{"formula": "copper indium sulfide (CuInS₂)", "sg": "Pna2₁, No. 33", "experimental value": "CuInS2 (I-42d): formation enthalpy = -222 kJ/mol, or -0.574 eV per atom (give or take 0.034, from 902 to 1,110 K, by Knudsen-cell mass spectrometry)", "xc": "DFT-r2SCAN", "formation energy [eV/atom]": -0.64}
{"formula": "LaYNiMnO₆", "sg": "Pc, No. 7", "xc": "DFT-r2SCAN", "formation energy [eV/atom]": -2.83}